## ScInGa2O6 [P3m1]
PBE results
volume: 12 Å³/atom

## B2 YAu
PBEsol results
volume: 22 Å³/atom
experimental value: volume 22.54 Å³/atom (diffraction)